DFT results

Crystal	Symmetry	Case	Functional	Remark	Volume per atom [Å³/atom]	experiment
Pt$_{3}$HgIn$_{2}$	P4/mmm	+4.5% biaxial strain in the (001) plane	DFT (PBEsol)	-	17.4	-
C$_{13}$P$_{2}$	R$\bar{3}$m	-	DFT (r2SCAN)	-	7.1	-
Sr2PtZn3Ga4	P-4m2	-	r²SCAN+SOC	-	20.0	-
MnFePtNi	P4mm	at 12 GPa	DFT (PBEsol)	not the ground state; doubtful: the cell's symmetry or starting geometry may have kept it from a lower structure	11.6	-
MgIn$_{2}$S$_{3}$	P$\bar{3}$m1	-	TM	-	20.5	-
Mg$_{3}$SnSeTe$_{3}$	R3m	-	DFT (r2SCAN)	-	26.6	-
HfRhPb	Pnma	-	MACE-MPA-0 (machine-learned potential)	-	20.8	-
Sc$_{2}$IrCoGa$_{4}$	Amm2	-	DFT (r2SCAN)	-	16.1	-
1T-PtS$_{2}$	-	-	HSE06+D3	-	18.5	volume = 18.26 Å³/atom (diffraction)
BiNb$_{2}$Te$_{3}$	P$\bar{3}$m1	-	SCAN+rVV10	-	24.7	-
AgIn4AlSe8	P-42m	-	MACE-MPA-0+D3(BJ) (machine-learned potential)	-	27.6	-
Hg$_{4}$ZnSeTe$_{4}$	I$\bar{4}$m2	-1% biaxial strain in the (001) plane	DFT (r2SCAN)	-	32.7	-
Cu$_{3}$InSn$_{3}$Bi	Pmm2	at 1.5 GPa	DFT (r2SCAN)	-	22.2	-
HgZnSe$_{2}$	Cm	+1.5% uniaxial strain along [11-20]	BEEF-vdW	-	27.9	-
scheelite-type BaMoO4	I41/a	+3% uniaxial strain along [100]	PET-MAD-S 1.6 (machine-learned potential)	-	16.9	unstrained BaMoO4 (I41/a): volume = 16.67 Å³/atom (298 K, diffraction)
RbPbRhF$_{6}$	F$\bar{4}$3m	at 2 GPa	hybrid DFT (HSE06)	-	14.6	-